Computed values

KNiMo2O8 in P-3m1
functional: PBE+U
lattice parameter along the a axis: 5.780 Å
cell parameter along the c axis: 7.224 Å

InCu3O2 in R-3m, biaxially strained by +3.6% in the (0001) plane
functional: PW91
remark: without LO-TO splitting
highest Γ-point phonon frequency: 601 cm^-1

Zn3SSeTe in P3m1, biaxially strained by -1.5% in the (11-20) plane
functional: GGA-PBE
harmonic mean of the directional hole effective masses: 0.259 m0
total energy per atom referenced to zero strain: 3.999 meV per atom
mean in-plane normal stress in the tension-positive convention: -1.564 GPa

ordered Sc0.5Ga0.5N in R-3m
functional: revPBE
remark: doubtful: it includes the strain energy of another functional's geometry
enthalpy of formation: -0.78 eV per atom

ordered Ge0.2Si0.8C in I-4
functional: GFN1-xTB (tight binding)
theoretical direct gap E_g,dir: 2.500 eV

2H-AgGaO2 in P63/mmc, -3.6% biaxial strain in the (0001) plane
functional: GGA-PBE
lattice parameter along the a axis: 2.929 Å
cell parameter along the c axis: 12.68 Å
volumetric mass density: 7.385 g cm⁻³
mean nearest-neighbour distance: 2.024 Å
shortest bond length from Ag to its first coordination sphere: 2.119 Å
distance from silver to the furthest atom in its first coordination sphere: 2.119 Å

β-SnF2 in P212121
functional: GGA-PBEsol
theoretical direct gap E_g,dir: 3.674 eV

Ag5SnPbO6 in P312, -2.25% uniaxial strain along [11-20]
functional: GGA-PBE
theoretical band gap: 0.00 eV

cubic perovskite CaZrO3, at 1.5 gigapascals
functional: GW (G0W0@PBE)
theoretical band gap: 5.12 eV

Ba2ZrSnO6 in P4/mmm, at 8 gigapascals
functional: HSE06@PBE
theoretical band gap: 4.51 eV
experiment: BaZr0.5Sn0.5O3 (alloy, Pm-3m) at ambient pressure: band gap = 4.2 eV (UV-vis diffuse reflectance at room temperature)

BaSrZr2O6 in P4/mmm
functional: RPBE
remark: doubtful: it includes the strain energy of another functional's geometry
enthalpy of formation: -3.08 eV per atom

Cs2S3 in Cmc21
functional: HSE06@PBE
theoretical band gap: 2.41 eV

SnGe2C in P-6m2
functional: PW91
average volume per atom: 20.6 Å³/atom

In2Pb in Fm-3m
functional: PET-MAD-S 1.6 (machine-learned potential)
remark: without LO-TO splitting
highest Γ-point phonon frequency: 90 cm^-1

LiNbO3-type MgSiO3, -1.6% uniaxial strain parallel to [1-100]
functional: rigid-ion Morse (force field)
average volume per atom: 8.9 Å³/atom
experiment: unstrained MgSiO3 (Pbca): volume = 10.42 Å³/atom (diffraction)

MoCoNi in P3m1
functional: EAM (force field)
lowest Γ-point phonon frequency excluding acoustic modes (imaginary reported as negative): 71.87 cm^-1

NdMn2Si2 in I4/mmm, +1% uniaxial strain parallel to [001]
functional: PET-OMat-S (machine-learned potential)
average volume per atom: 16.5 Å³/atom
experiment: unstrained NdMn2Si2 (I4/mmm): volume = 16.99 Å³/atom (diffraction)

Zn3SeTe2 in Imm2
functional: DFT-LDA
enthalpy of formation: -0.32 eV per atom

SrMgHfTiO6 in Pmm2
functional: GGA-PBE
remark: doubtful
harmonic mean of the directional hole effective masses: 1.721 m0

CaCdZn6S8 in P-42m
functional: PBE+D3(BJ)
remark: without LO-TO splitting
highest Γ-point phonon frequency: 355 cm^-1

zinc-blende ZnS in F-43m, +1% uniaxial strain parallel to [111]
functional: PET-MAD-S 1.6 (machine-learned potential)
lowest Γ-point phonon frequency excluding acoustic modes (imaginary reported as negative): 272.7 cm^-1

Hf2SiN4 in Cc
functional: GGA-PBE
harmonic mean of the directional hole effective masses: 2.236 m0

Ta3VO10 in Amm2, biaxially strained by -0.8% in the (001) plane
functional: r2SCAN meta-GGA
distance from tantalum to the furthest atom in its first coordination sphere: 2.009 Å
(001) out-of-plane strain: 0.543 %

ScCr2Si2 in P2/c
functional: GGA-PBE
total magnetic moment per atom: 0.00 μB/atom

Ba3HfTi2O9 in Cmm2
functional: rVV10
enthalpy of formation: -3.42 eV per atom

ordered AlSe0.5S0.5 in P-6m2
functional: DFT-LDA
CBM effective mass: 0.48 m0

Pb5S2Se2Te in Amm2
functional: GGA-PBE
configurational energy relative to the ordered I4mm structure containing 60% unlike pairs: 0.734 meV per atom

CsGaCuAs2 in P-4m2
functional: PBEsol+SOC
remark: doubtful
electronic DOS in a window of about ±0.2 eV centered on the Fermi energy: 0.212 states/eV per atom

TiVO4 in I-4m2, at 8 GPa
functional: GGA-PBE
average volume per atom: 10.8 Å³/atom

MnFeGa4O8 in F-43m, -2.4% uniaxial strain parallel to [110]
functional: GGA-PBEsol
remark: not the ground state; doubtful
electronic DOS in a window of about ±0.4 eV centered on the Fermi energy: 0.207 states/eV per atom
electron spin polarization in an energy window around E_F: -95.59 %

Cd4CoSe5 in R3m, at 2 gigapascals
functional: GGA-PBEsol
lattice parameter along the a axis: 4.127 Å
cell parameter along the c axis: 51.57 Å
volumetric mass density: 5.916 g cm⁻³
mean nearest-neighbour distance: 2.517 Å
average of the 4 shortest interatomic distances from the Co site: 2.402 Å

Ti2NF2Cl in Pmmm, -3% uniaxial strain parallel to [010]
functional: GGA-PBE
electronic DOS in a window of about ±0.2 eV centered on the Fermi energy: 0.455 states/eV per atom